Calculated properties

Q: What does DFT-PBE give for Au2GaAlS4 in I-4 (at 1.5 GPa)?
A: The volume is 21.1 Å³ per atom.

Q: What does DFT-PBE give for KYNb2O6 in #123?
A: The volume is 13.0 Å³ per atom.

Task: estimate the PET-OMat-S (machine-learned potential) result for Ba2ScNbO6 in P4/mmm (-1% biaxial strain in the (001) plane).
Answer: volume 14.3 Å³ per atom

Task: estimate the DFT (LDA) result for CoV2Se4 in C2/m (+2% uniaxial strain along [100]).
Answer: volume 16.0 Å³ per atom

Task: estimate the PW91 result for HfO2 in #29.
Answer: volume 11.2 Å³ per atom
In the lab, HfO2 (P21/c) shows a volume of 11.53 Å³/atom (diffraction).

Task: estimate the DFT-PBE result for MgGeZn2O4 in P3m1.
Answer: volume 13.3 Å³ per atom

Task: estimate the DFT-PBEsol result for BiRu2AsO6 in #146 ((0001) in-plane biaxial strain of +0.5%).
Answer: volume 11.6 Å³ per atom

Task: estimate the PET-MAD-S 1.6 (machine-learned potential) result for Cd2SSe in Cm.
Answer: volume 27.0 Å³ per atom

Task: estimate the MACE-MPA-0 (machine-learned potential) result for PdAuAgIn in #216 ((111) in-plane biaxial strain of -1.5%).
Answer: volume 17.8 Å³ per atom

Task: estimate the DFT (LDA) result for PtIrGeSi in Pmn21.
Answer: volume 14.9 Å³ per atom

Task: estimate the SevenNet-l3i5 (machine-learned potential) result for FeCo2 in R3m.
Answer: volume 11.8 Å³ per atom

Task: estimate the r²SCAN+D3(BJ)-ATM result for ordered AuIn0.5Ga0.5O2 in #12.
Answer: volume 13.2 Å³ per atom

Q: What does GFN1-xTB (tight binding) give for AlB5N6 in Cm?
A: The volume is 6.8 Å³ per atom.

Q: What does DFT-r2SCAN give for wurtzite BP in P63mc?
A: The volume is 11.7 Å³ per atom.
Experiment gives BP (F-43m) a volume of 11.68 Å³/atom (diffraction).

Q: What does DFT-PBEsol give for ordered Si0.5Ge0.25Sn0.25 in #156 (-0.75% strain applied along the [1-100] axis)?
A: The volume is 23.8 Å³ per atom.

Q: What does EAM (force field) give for Ni3Fe in #166?
A: The volume is 11.1 Å³ per atom.
Experiment gives Ni3Fe (Pm-3m) a volume of 11.14 Å³/atom (diffraction).

Task: estimate the vdW-DF-cx result for Mg4SSe3 in Pm (-3.6% uniaxial strain along [001]).
Answer: volume 25.8 Å³ per atom

Task: estimate the PET-OMat-S (machine-learned potential) result for Ge3Si2C in #156 ((11-20) in-plane biaxial strain of +1%).
Answer: volume 18.9 Å³ per atom

Task: estimate the PET-MAD-S 1.6 (machine-learned potential) result for ordered Sn0.5Ge0.5O2 in #65 (-0.75% strain applied along the [010] axis).
Answer: volume 10.6 Å³ per atom

Task: estimate the DFT (LDA) result for Al3N2P in #44.
Answer: volume 12.8 Å³ per atom

Task: estimate the DFT-PBE result for RhCo6Ni5 in #156 (+0.8% strain applied along the [0001] axis).
Answer: volume 11.3 Å³ per atom

Task: estimate the r²SCAN+rVV10 result for 1T-HfS2 in P-3m1.
Answer: volume 22.4 Å³ per atom

Q: What does rigid-ion Morse (force field) give for ordered ZnSn0.5Ge0.5O3 in #146?
A: The volume is 10.2 Å³ per atom.

Task: estimate the rigid-ion Morse (force field) result for ordered Mg0.5Zn0.5O in #122 ((100) in-plane biaxial strain of -1%).
Answer: volume 11.8 Å³ per atom

Q: What does DFT (LDA) give for cristobalite-type GeO2 in #92?
A: The volume is 13.7 Å³ per atom.
When GeO2 (P42/mnm) is measured, the volume is 9.23 Å³/atom (diffraction).

Task: estimate the DFT-PBEsol result for cubic SrTiO3 in #221.
Answer: volume 11.8 Å³ per atom
Measurements on it find a volume of 11.91 Å³/atom (diffraction).

Q: What does PET-OMat-S (machine-learned potential) give for ordered Ge0.3Si0.7 in #160 ((0001) in-plane biaxial strain of -1.5%)?
A: The volume is 20.8 Å³ per atom.

Q: What does DFT (LDA) give for Si3As4 in P-43m?
A: The volume is 20.7 Å³ per atom.

Q: What does DFT-PBEsol give for PbZnS2 in #8 ((010) in-plane biaxial strain of +0.75%)?
A: The volume is 24.4 Å³ per atom.

Task: estimate the DFT-PBEsol result for CsLiSnN2 in #115 ((001) in-plane biaxial strain of +0.5%).
Answer: volume 19.1 Å³ per atom

Task: estimate the DFT (LDA) result for NbW2Mo3 in #12 ((001) in-plane biaxial strain of +1.6%).
Answer: volume 15.8 Å³ per atom

Task: estimate the SevenNet-0+D3(BJ) (machine-learned potential) result for Ca2PbSnF8 in #99.
Answer: volume 15.4 Å³ per atom